Computed values

| Formula | Symmetry | System | Theory | Result | measured |
|---|---|---|---|---|---|
| orthorhombic gold(II) sulfate (AuSO4) | #61 | Hg on the Au site (Hg_Au) | the study of a defect in HSE06 (with r2SCAN+rVV10's lattice and size correction) | EA − E_VBM of the defect (HSE06) 2.09 eV; HSE06 energy separation between the deepest defect level and the nearest band edge 1.16 eV; dopant donor level below the CBM (HSE06) 2.40 eV | - |
| KBiP2S6 | P21 | - | HSE06 hybrid DFT | calculated smallest direct band-gap energy Eg,dir 3.14 eV; calculated Eg (with SOC) 2.29 eV | optical gap = 2.3 eV (give or take 0.1, at room temperature, by diffuse reflectance, on a powder), band gap = 2.3 eV (powder, 295 K, UV-vis diffuse reflectance) |
| tetragonal ordered In0.5Al0.5Se | #140 | - | r2SCAN+rVV10 | formation energy -0.8 eV atom⁻¹ | - |
| rhombohedral Mg12Cd4Te15S (10-11) | #160 | - | r2SCAN meta-GGA | γ_surf 0.3 J m⁻² | - |
| LuNiO3 | P21/c | - | r2SCAN+U | atomic volume 10 Å³ per atom | volume = 10.31 Å³/atom (diffraction) |
| orthorhombic BaCu2S2 | - | - | an optimally tuned hybrid (PBE-based, with a spin-orbit correction) | offset of the lowest direct gap above the band gap, calculated with the optimally tuned hybrid 0.00 eV | - |
| monoclinic CuZn3InS5 | #8 | - | r2SCAN meta-GGA | calculated band gap 0.6 eV | - |
| orthorhombic zinc oxysulfate (Zn3O(SO4)2) | #63 | - | HSE06 hybrid DFT | calculated band gap 5.6 eV | - |
| tetragonal Sc2Co (0 0 1) | #139 | ISPIN = 1 | r2SCAN meta-GGA | workfunction 3.6 eV | - |
| orthorhombic Fe5Ni | #65 | - | r2SCAN+rVV10 | formation energy 0.0 eV atom⁻¹ | - |
| cubic HfRh3B (2 1 0) | #221 | - | DFT (PBEsol) | γ_surf 2.6 J m⁻² | - |
| monoclinic In2SnBi2 | #12 | - | r2SCAN+rVV10 | formation energy 0.1 eV atom⁻¹ | - |
| wurtzstannite copper cadmium germanium sulfide (0 1 0) | - | - | r2SCAN meta-GGA | γ_surf 0.2 J m⁻² | - |
| tetragonal ZrMo2Al4 (0 0 1) | #139 | - | r2SCAN meta-GGA | γ_surf 2.2 J m⁻² | - |
| stannite silver zinc tin sulfide (1 0 3) | - | - | r2SCAN meta-GGA | γ_surf 0.5 J m⁻² | - |
| SrZnB2O5 | C2 | - | r2SCAN meta-GGA | ρ 3.98 g/cc; energy relative to competing phases 18 meV/atom; E_coh 5.90 eV atom⁻¹ | - |